First-principles data

NaIn3Sb2Te2 (P-4m2) | GGA-PBEsol | V/N: 36.3 Å³ per atom
HgGa2S2Se2 (C2), external pressure of 2 GPa | PET-OMat-S (machine-learned potential) | V/N: 24.1 Å³ per atom
TiZrMoIr (F-43m) | TPSS | V/N: 16.4 Å³ per atom
MgMoN2 (P63/mmc) | LDA | V/N: 9.4 Å³ per atom [lab value: volume 9.68 Å³/atom (298 K, diffraction)]
In2Al2N3P (Cm), +1% uniaxial deformation along [001] | PET-OMat-S+D3(BJ) (machine-learned potential) | V/N: 15.2 Å³ per atom
CsTlCu2Cl4 (I222) | BEEF-vdW | V/N: 35.1 Å³ per atom
PbSi6C7 (I-4m2) | GFN1-xTB (tight binding) | V/N: 12.0 Å³ per atom
Sr2Au4ZnGaIn2 (C222) | SOGGA | V/N: 22.4 Å³ per atom